Calculated properties

We ran GW (G0W0@HSE06) on AgCuMgSnTe4 (#82) (+1% axial strain in the [001] direction) and found that its calculated smallest direct gap is 0.877 eV. We ran HSE06 hybrid DFT on Cs2LiScCl6 (#225) (under 1 GPa) and found that its calculated smallest direct gap is 5.427 eV. When MoCl6 (P-31m) (at 1 GPa) is calculated with PBE0, the calculated smallest direct gap is 2.574 eV. We ran TASK on Be3Zn2S5 (R3m) and found that its calculated smallest direct gap is 4.835 eV. When Al3BN4 (P-43m) (at 4.5 GPa) is calculated with DFT (PBEsol), the calculated smallest direct gap is 3.259 eV. When SnPtS2Te2 (#10) (-1.2% axial strain in the [100] direction) is calculated with HSE12s, the calculated smallest direct gap is 0.585 eV. We ran PBE0-1/3 on alpha-beryllium oxide (shear strain of +6.75% between the [1-100] and [11-20] directions) and found that its calculated smallest direct gap is 11.03 eV. As measured, unstrained BeO (wurtzite, P63mc) has a band gap of 10.6 eV. When Al4BP5 (#160) is calculated with r2SCAN meta-GGA, the calculated smallest direct gap is 1.376 eV. We ran HSE06 hybrid DFT on Ga2AlBSb4 (P-42m) and found that its calculated smallest direct gap is 0.851 eV. When RbAlIn2I6 (#146) is calculated with HSE06 hybrid DFT, the calculated smallest direct gap is 2.654 eV. When BeCd4SSe4 (#160) is calculated with LDA+U, the calculated smallest direct gap is 0.601 eV. When CdZnAl4O8 (F-43m) is calculated with HSE06 hybrid DFT, the calculated smallest direct gap is 5.069 eV.